Within rigid-ion Morse (force field), SnSiO4 [P21/c] (at 2.5 GPa) is found to have a volume of 10 Å³ per atom.
Within DFT-PBE, Ca1 Cl1 F1 [P6_3/mmc] (under biaxial strain of -1% in the (11-20) plane) is found to have an energy relative to the unstrained cell of 0.714 meV/atom and a mean in-plane stress, positive in tension of -0.625 GPa.
Ta2O5 [Pmmn] was studied in PBE0@PBE, where its computed band gap equals 4.7 eV. When Ta2O5 (phase not stated) is measured, the band gap is 4.2 eV (300 K).
A two-dimensional structure of moly disulfide (MoS2) (ε_biax = -2.4% in plane) was studied in WC, where its energy relative to the unstrained cell equals 19.43 meV/atom and its mean in-plane stress, positive in tension equals -4.556 N/m.
hcp elemental magnesium (under biaxial strain of -2.4% in the (11-20) plane) was studied in DFT-r2SCAN (remark: without LO-TO splitting), where its top optical phonon equals 289 cm⁻¹. Measurements on unstrained Mg (hcp, P63/mmc) find a highest zone-centre phonon of 7.23 THz, or 241 cm⁻¹ (290 K, Γ3+ mode, from force-constant fit to measured phonon data).
F2 H1 In1 [P4/mmm] (at the lattice parameters of ScHF2) was studied in DFT-PBEsol, where its mean electron mass equals 0.29 electron masses.
Within DFT (LDA), Pt2 Si3 [P6_3/mmc] is found to have a computed band gap of 0.0 eV.
B3Sb2As [Imm2] (+1.5% biaxial strain in the (001) plane) was studied in DFT-PBEsol, where its longest distance from B to its first shell of neighbours equals 2.284 Å and its strain normal to the (001) plane equals -0.923 %.
C1 Hf3 N2 [Immm] was studied in DFT-PBE, where its energy of formation equals -1.6 eV per atom.
tricopper germanide (Cu3Ge) [P-6m2] was studied in DFT-PBEsol, where its density of states within about 0.2 eV of the Fermi level equals 0.312 states/eV per atom.
Ga1 Ge1 Sb1 Se4 [I-4m2] was studied in DFT (LDA), where its volume equals 23 Å³ per atom.
Within DFT-PBEsol, As4 Ca1 Ni4 Sr1 [C2/m] (uniaxial strain ε = +1% along [100]) is found to have a volume of 17 Å³ per atom.
Within DFT-PBEsol, Hf2 O5 Zn1 [Cmcm] is found to have a mean electron mass of 0.48 electron masses.
Within HSE06@PBE, InGa5N6 [Cm] is found to have a computed smallest direct gap of 2.483 eV.
Ir2 Nb1 O8 W1 [Pmmm] was studied in DFT-PBE, where its density of states within about 0.4 eV of the Fermi level equals 0.322 states/eV per atom.
Within DFT-PBEsol, Al1 In2 N2 Sb1 [P3m1] is found to have a volume of 18 Å³ per atom.
Within DFT-PBE, Ag3 In3 Sb1 Sn1 [Pm] is found to have a volume of 25 Å³ per atom.
Within DFT-PBEsol, Li3 Nb1 S1 Te3 [R3m] is found to have a hole mass (harmonic mean over directions) of 0.914 m_e.
Within DFT-PBEsol, C1 O1 Sc2 [R-3m] is found to have a density of states within about 0.2 eV of the Fermi level of 0.092 states/eV per atom.
Within DFT (LDA), Ge7 Se5 Sn1 Te3 [Pm] is found to have a mean electron mass of 0.26 electron masses.
Within DFT (LDA), Al1 B2 Ga1 N4 [P-42m] is found to have a lowest optical phonon at the zone centre (negative if imaginary) of 278.0 cm⁻¹.
A two-dimensional structure of Mo1 Te4 W1 was studied in vdW-DF-cx, where its ionization potential equals 4.9 eV.
A two-dimensional structure of O4 Pb1 Sn3 was studied in HSE06@PBE, where its computed smallest direct gap equals 3.776 eV.
MgAg6 [I4/mmm] (-1% uniaxial strain along [100]) was studied in vdW-DF-cx, where its volume equals 17 Å³ per atom.
yttrium dialuminide (YAl2) [Fd-3m] was studied in DFT-PBEsol, where its density equals 3.988 g/cm³, its mean distance to the nearest neighbour equals 2.919 Å, its lattice constant a equals 7.807 Å and its mean distance from the Y site to its 16 nearest neighbours equals 3.273 Å. Experimentally, YAl2 (Fd-3m) has a density of 3.933 g/cm³ (X-ray density) and a = 7.86 Å (MgCu2 type (C15)).
Within DFT-PBE, rock-salt AgF [Fm-3m] is found to have a density of states at the Fermi level of 0.176 states/eV per atom and a mean Fermi velocity of 1.445 10⁵ m/s.
Ag2 Ga1 Li1 [Fm-3m] was studied in DFT-PBEsol, where its lowest optical phonon at the zone centre (negative if imaginary) equals 102.5 cm⁻¹.
Within GFN1-xTB (tight binding), Hf1 O8 Ti3 [Cm] (under biaxial strain of -1% in the (100) plane) is found to have an energy relative to the unstrained cell of 1.222 meV/atom and a mean in-plane stress, positive in tension of -1.754 GPa.
P2 S6 Ti1 [Fdd2] was studied in DFT (LDA) (remark: doubtful: it relaxed to a cell whose proportions differ from the given one's by over 8%), where its volume equals 23 Å³ per atom. Experimentally, P2 S6 Ti1 (Fdd2) has a volume of 24.13 Å³/atom (diffraction).
Within DFT (LDA), beta-molybdenum diboride [R-3m] (remark: doubtful: it includes the strain energy of another functional's geometry) is found to have an energy of formation of -0.5 eV per atom. In the lab, MoB2 (hexagonal, P6/mmm) shows a formation enthalpy of -96.3 kJ/mol (298 K).
Within DFT-r2SCAN, In1 Sr1 [Pm-3m] is found to have a density of states within about 0.2 eV of the Fermi level of 0.524 states/eV per atom and a mean Fermi velocity of 8.461 10⁵ m/s.
Bi4 P2 Se1 Te5 [P3m1] (under biaxial strain of -1% in the (10-10) plane) was studied in DFT-PBEsol, where its energy relative to the unstrained cell equals 1.513 meV/atom and its mean in-plane stress, positive in tension equals -0.838 GPa.